DFT results

Calculations on AmCsSSe$_2$Zn (space group Cmcm, orthorhombic) with r2SCAN meta-GGA (remark: the magnetic order is undecided) yield a site magnetic moment (max.) of 5.96 μB, a magnetisation μ$_{0M}$ of 0.39 T and a ferromagnetic stabilization energy relative to the lowest competing magnetic order of 1 meV per magnetic atom.
Calculations on BCe (space group Cmcm, orthorhombic) with r2SCAN meta-GGA yield a site magnetic moment (max.) of 0.88 μB, a magnetisation μ$_{0M}$ of 0.00 T, an absolute value of the spin polarization at E$_F$ of 0.00 % and a ferromagnetic stabilization energy relative to the lowest competing magnetic order of -21 meV per magnetic atom.
With r2SCAN meta-GGA, we obtain for FeGeRhRu (space group F$\bar{4}$3m, cubic) a site magnetic moment (max.) of 3.32 μB, a magnetisation μ$_{0M}$ of 1.01 T, an absolute value of the spin polarization at E$_F$ of 43 % and a ferromagnetic stabilization energy relative to the lowest competing magnetic order of 147 meV per magnetic atom.
With r²SCAN+U, we obtain for NaMg3Ti7SiO16 (space group P1) a site magnetic moment (max.) of 0.68 μB, a magnetisation μ$_{0M}$ of 0.00 T and a ferromagnetic stabilization energy relative to the lowest competing magnetic order of -10 meV per magnetic atom.
With r2SCAN meta-GGA, we obtain for TiMnAl (space group Imma) a site magnetic moment (max.) of 3.09 μB, a magnetisation μ$_{0M}$ of 0.42 T and an absolute value of the spin polarization at E$_F$ of 29 %.
Calculations on CoRuAl2 (space group Fm-3m) with r2SCAN meta-GGA yield a site magnetic moment (max.) of 0.61 μB, a magnetisation μ$_{0M}$ of 0.00 T, an absolute value of the spin polarization at E$_F$ of 0.00 % and a ferromagnetic stabilization energy relative to the lowest competing magnetic order of -8 meV per magnetic atom.
Calculations on Co$_6$GeSi (space group Pmmn, orthorhombic) with r2SCAN meta-GGA yield a site magnetic moment (max.) of 1.84 μB, a magnetisation μ$_{0M}$ of 1.14 T, an absolute value of the spin polarization at E$_F$ of 52 % and a ferromagnetic stabilization energy relative to the lowest competing magnetic order of 89 meV per magnetic atom.
Calculations on FeO$_3$Sr (space group P6$_3$/mmc, hexagonal) with r²SCAN+U yield a site magnetic moment (max.) of 3.68 μB, a magnetisation μ$_{0M}$ of 0.00 T, an absolute value of the spin polarization at E$_F$ of 0.00 % and a ferromagnetic stabilization energy relative to the lowest competing magnetic order of -7 meV per magnetic atom. As measured, FeO3Sr (Pm-3m) has a saturation moment per atom of 0.7 μB (in a saturating field, 4 K, pulsed-field magnetization along [111]). As measured, FeO3Sr (cubic perovskite, Pm-3m) has an ordered moment of 2.7 μB (for Fe, 77 K, stoichiometric, helical order).
With r2SCAN meta-GGA, we obtain for AgO$_6$Sb$_2$ (space group C2/m, monoclinic) a site magnetic moment (max.) of 0.47 μB, a magnetisation μ$_{0M}$ of 0.00 T and a ferromagnetic stabilization energy relative to the lowest competing magnetic order of -38 meV per magnetic atom.
Calculations on PdRuO4 (space group P2/m) with r2SCAN meta-GGA yield a site magnetic moment (max.) of 0.87 μB, a magnetisation μ$_{0M}$ of 0.00 T, an absolute value of the spin polarization at E$_F$ of 0.00 % and a ferromagnetic stabilization energy relative to the lowest competing magnetic order of -66 meV per magnetic atom.
With r2SCAN meta-GGA, we obtain for O$_3$RuSr (space group Cmcm, orthorhombic) a site magnetic moment (max.) of 1.02 μB, a magnetisation μ$_{0M}$ of 0.00 T and a ferromagnetic stabilization energy relative to the lowest competing magnetic order of -128 meV per magnetic atom. In the lab, O3RuSr (Pnma) shows an ordered moment of 1.4 μB (for Ru, neutron powder diffraction). In the lab, O3RuSr (orthorhombic, Pnma) shows a saturation magnetisation of 0.25 T (0 K).
Calculations on Fe$_3$Mn$_3$Ni$_2$Zr$_4$ (space group Amm2, orthorhombic) with r2SCAN meta-GGA yield a site magnetic moment (max.) of 3.29 μB, a magnetisation μ$_{0M}$ of 0.82 T, an absolute value of the spin polarization at E$_F$ of 19 % and a ferromagnetic stabilization energy relative to the lowest competing magnetic order of 43 meV per magnetic atom.
Calculations on As$_8$Bi$_{14}$MoS$_{12}$Y (space group Cm, monoclinic) with r²SCAN+rVV10 (remark: the magnetic order is undecided) yield a site magnetic moment (max.) of 1.95 μB, a magnetisation μ$_{0M}$ of 0.04 T and a ferromagnetic stabilization energy relative to the lowest competing magnetic order of 0.0 meV per magnetic atom.
With r²SCAN+rVV10, we obtain for Bi30MoSbSe40S8 (space group P1) (remark: the magnetic order is undecided) a site magnetic moment (max.) of 2.01 μB, a magnetisation μ$_{0M}$ of 0.01 T and an absolute value of the spin polarization at E$_F$ of 50 %.
Calculations on Ca$_7$O$_7$Ru (space group P4/nmm, tetragonal) with r2SCAN meta-GGA (remark: the magnetic order is undecided) yield a site magnetic moment (max.) of 0.78 μB, a magnetisation μ$_{0M}$ of 0.05 T, an absolute value of the spin polarization at E$_F$ of 15 % and a ferromagnetic stabilization energy relative to the lowest competing magnetic order of 0.0 meV per magnetic atom.
Calculations on Co$_4$Mn$_2$Sb$_3$Ti (space group I$\bar{4}$m2, tetragonal) with r2SCAN meta-GGA (remark: the magnetic order is undecided) yield a site magnetic moment (max.) of 3.60 μB, a magnetisation μ$_{0M}$ of 0.69 T, an absolute value of the spin polarization at E$_F$ of 63 % and a ferromagnetic stabilization energy relative to the lowest competing magnetic order of 0.0 meV per magnetic atom.